Compound; Space group; System; Method; Remark; Theoretical band gap [eV]; measured
Fe2 Ni2 Ta1 Zn1; Imm2, no. 44; 1 + 1 superlattice; HSE; -; 0.00; -
ordered GeSe₀.₅Te₀.₅; Pm, no. 6; -; HSE; -; 0.21; -
Ag1 Sb1 Te1; Pnma, no. 62; -; MS-PBEl; -; 0.00; -
Lu1 Y1; P-3m1, no. 164; 4 + 4 superlattice; r2SCAN+SOC; -; 0.00; -
Nb1 S1 Se1; P3m1, no. 156; 3 + 3 superlattice; vdW-DF; -; 0.00; -
As2 Ga3 In3 P4; C222, no. 21; 2 + 2 superlattice; GW (G₀W₀@r2SCAN); -; 1.45; -
Mg2PdCu3; R-3m; -; HSE; -; 0.00; -
Co1 Ge6 Ni1 Pd1 Pt3; Pm, no. 6; -; HSE; -; 0.00; -
ZrO2; P42/nmc; -; HSE; doubtful; 5.74; band gap 5.8 eV (tetragonal)
Al2 Pt1 Rh2 Ti2; R3m, no. 160; 1 + 1 superlattice; GGA-PBEsol; -; 0.35; -
KNaNb2O6; P4mm; 1 + 1 superlattice; DD-RSH-CAM; -; 3.77; -
Br1 F1 Rb1; I4/mmm, no. 139; -; M05-2X; -; 6.60; -
Se2 W1; R-3m, no. 166; -; GFN1-xTB (tight binding); -; 0.00; Se2 W1 (P63/mmc): band gap 1.35 eV (295 K, optical absorption and photoresponse)
Zr2Ge; I4/mcm; -; HSE; -; 0.00; -
Cs3RbSn4Sb4; Cm; -; B1WC; -; 0.64; -
SrNi2GaSi; P4/nmm; -; AM05; -; 0.00; -